Calculated properties

formula	symmetry	system	functional	volume [Å3/atom]	experimental value
tetragonal InN	P42/mnm	-	mBEEF	16.4	InN (P63mc): volume 15.39 Å³/atom (diffraction)
Sc6Fe3Zn3BC2	C2/m	-	PET-OMat-S (machine-learned potential)	15.5	-
tetragonal IrFe4	I4/m	-	PBEsol	11.8	-
tetragonal GaCuMg4	I422	biaxial ε∥ = +1.6%, (110) plane	PBEsol	19.2	-